DFT (PBE) run on LiAgCl₂ [R-3m, rhombohedral], [0001] axis strained by -3%, remaining dimensions unchanged finished: directionally averaged hole effective mass (harmonic mean) = 1.045 m_0, E_strain = 4.265 meV/atom, uniaxial stress (+ tensile, − compressive) = -1.844 GPa
DFT-LDA run on K₅CuSb₂ [R-3m, rhombohedral], (0001)-plane biaxial strain: +2.4%, cell clamped out of plane finished: E_strain = 6.218 meV/atom, mean in-plane normal stress in the tension-positive convention = 1.194 GPa
DFT (PBE) run on Co [Im-3m] (remark: doubtful: the cell is unstable against strain in DFT) finished: elastic tensor component C11 = 184.0 GPa, elastic tensor component C12 = 206.9 GPa, elastic tensor component C44 = 131.3 GPa
DFT-LDA run on MoSSe [P-6m2], +2.4% biaxial strain in the (0001) plane (remark: doubtful: the gap is so narrow that the bands may be inverted) finished: directionally averaged hole effective mass (harmonic mean) = 0.668 m_0
PET-OMAD-S (machine-learned potential) run on Mn₃Ir [P6₃/mmc, hexagonal] finished: mean atomic volume = 11 Å^3/atom
DFT-LDA run on ordered Zr₀.₅Ti₀.₅Si₂ [Amm2, orthorhombic] finished: mean atomic volume = 15 Å^3/atom
DFT (PBE) run on CoNi₃Si₈ [Cmmm, orthorhombic], (001) in-plane biaxial strain of +1% finished: calculated band gap = 0.0 eV
DFT (r2SCAN) run on Ru₇Co [Pmmm, orthorhombic] finished: magnetic moment per atom = 0.3 μB/atom
mBJ run on ScGa₄Al₃N₈ [Pm, monoclinic], -1% strain applied along the [100] axis finished: electron effective mass m* = 0.31 m_0
MACE-MPA-0+D3(BJ) (machine-learned potential) run on ordered Sc₀.₇₅Al₀.₂₅N [Cmmm, orthorhombic] finished: mean atomic volume = 11 Å^3/atom
GFN1-xTB (tight binding) run on Co₂Si [P6₃/mmc, hexagonal] finished: mean atomic volume = 11 Å^3/atom [expt.: Co2Si (Pnma): volume = 10.89 Å³/atom (diffraction)]
DFT (PBEsol) run on AuGaTe2 [R-3m] finished: lowest ω_opt(Γ) (< 0 if imaginary) = 60.97 cm⁻¹
DFT (PBEsol) run on CrFeCo₂N₄ [Cm, monoclinic] finished: calculated band gap = 0.0 eV
MACE-MPA-0 (machine-learned potential) run on Sr₃Ti₂SnO₉ [P4/mmm, tetragonal], -2.4% strain applied along the [001] axis finished: E_strain = 6.532 meV/atom, uniaxial stress (+ tensile, − compressive) = -7.048 GPa
LDA (VWN) run on antiperovskite Fe₃RhN [Pm-3m, cubic] finished: D(E) averaged from about 0.2 eV below to about 0.2 eV above EF = 1.122 states/eV per atom, spin polarisation near the Fermi level = -19.65 %, maximum spin magnetic moment on a single atom = 2.372 Bohr magnetons
RPBE+D3 run on SnGeN2 [Ima2], +1% biaxial strain in the (001) plane finished: calculated smallest valence-to-conduction band gap at the same k-point = 1.563 eV
PET-OMAD-S+D3(BJ) (machine-learned potential) run on InBNP [P-6m2, hexagonal] finished: arithmetic mean of the Voigt and Reuss shear moduli = 34.02 GPa, Young's modulus (Voigt–Reuss–Hill average) = 90.02 GPa, elastic tensor component C11 = 341.9 GPa, elastic tensor component C12 = 196.1 GPa, elastic tensor component C13 = 17.13 GPa, elastic tensor component C33 = 39.69 GPa
DFT (PBEsol) run on HfNiSi2 [Pmn21] finished: mean atomic volume = 14 Å^3/atom
MACE-MPA-0 (machine-learned potential) run on Ti2GaAl [P4/mmm], +2.25% biaxial strain in the (001) plane finished: E_strain = 7.471 meV/atom, mean in-plane normal stress in the tension-positive convention = 3.244 GPa
DFT (PBE) run on PdSi [P4/nmm, tetragonal] (remark: without LO-TO splitting) finished: highest phonon wavenumber at q = 0 (without LO–TO splitting) = 342 cm⁻¹
MACE-MPA-0 (machine-learned potential) run on Ti₃Si₃N₈ [P-6, hexagonal] finished: arithmetic mean of the Voigt and Reuss shear moduli = 42.50 GPa, Young's modulus (Voigt–Reuss–Hill average) = 114.3 GPa, elastic tensor component C11 = 164.8 GPa, elastic tensor component C12 = 105.6 GPa, elastic tensor component C13 = 76.23 GPa, elastic tensor component C33 = 266.8 GPa
DFT (PBE) run on BeCd₃O₄ [Cm, monoclinic] (remark: doubtful: the gap is so narrow that the bands may be inverted) finished: directionally averaged hole effective mass (harmonic mean) = 0.245 m_0
DFT (PBE) run on W3Mo5N8 [Cm], +1% uniaxial strain along [001] finished: D(E) averaged from about 0.4 eV below to about 0.4 eV above EF = 0.407 states/eV per atom, E_strain = 1.410 meV/atom, uniaxial stress (+ tensile, − compressive) = 5.546 GPa
DFT (PBEsol) run on HfS₂, 2D slab, -1% uniaxial strain along the shortest lattice vector finished: calculated smallest valence-to-conduction band gap at the same k-point = 1.809 eV
DFT (r2SCAN) run on corundum-type Mg₄Ta₂O₉, (11-20) in-plane biaxial strain of +1.5% finished: calculated band gap = 4.8 eV
DFT (PBEsol) run on Nb₂GeO₆ [P-3m1, trigonal] finished: directionally averaged hole effective mass (harmonic mean) = 1.529 m_0
DFT (PBE) run on Mo3Ru4NiB2 [P4/mbm] finished: lattice constant a = 9.309 Å, unit-cell parameter c = 2.894 Å
rigid-ion Morse (force field) run on rutile SnO2 [P42/mnm], +2% uniaxial strain along [001], other dimensions held finished: E_strain = 6.069 meV/atom, uniaxial stress (+ tensile, − compressive) = 7.967 GPa
DFT (PBE) run on CrPS₄, 2D slab, ε_biax = +0.5% in plane finished: maximum spin magnetic moment on a single atom = 3.136 Bohr magnetons
GW (G0W0@PBE) run on ordered Si₀.₅Sn₀.₅ [P3m1, trigonal] (remark: doubtful: the step to a band edge, which was taken from another method's bands, may not hold here) finished: calculated band gap = 0.7 eV
PET-OMat-S (machine-learned potential) run on A15 Mo₃Ir, (110) in-plane biaxial strain of +1.5% finished: E_strain = 7.133 meV/atom, mean in-plane normal stress in the tension-positive convention = 4.817 GPa
DFT (PBEsol) run on CuPt-ordered In₀.₅Ga₀.₅Sb finished: mean atomic volume = 32 Å^3/atom